Computed values

crystal  space group  expt.  method  V/N [Å³ per atom]
CaFeSi2O6  C2/c, no. 15  volume = 11.25 Å³/atom (diffraction)  vdW-DF-cx  11.1
Zr5Ge3  P6_3/mcm, no. 193  -  HSE06+D3  18.8
MnI2  P-3m1  -  r²SCAN+U+rVV10  33.9
CsCu2I3  Cmcm, no. 63  volume = 34.94 Å³/atom (diffraction)  LAK  36.7
FeSi-type ReSi  -  volume = 13.61 Å³/atom (diffraction)  rVV10  14.1
orthorhombic SrHfO3  Pnma, no. 62  -  PBEsol  13.5
MnAl2O4 spinel  -  -  rVV10  10.2
ferroelectric LiNbO3  R3c  volume = 10.62 Å³/atom (293 K, diffraction)  vdW-DF3-opt2  10.6
orthorhombic YF3  Pnma, no. 62  volume = 11.95 Å³/atom (diffraction)  PBE  13.0
corundum-type Mg4Nb2O9  -  volume = 10.79 Å³/atom (diffraction)  r²SCAN0  10.6
wurtzite MgTe  -  volume = 33.00 Å³/atom (diffraction)  PBE  34.5
LuAg2  I4/mmm, no. 139  -  PBEsol  19.5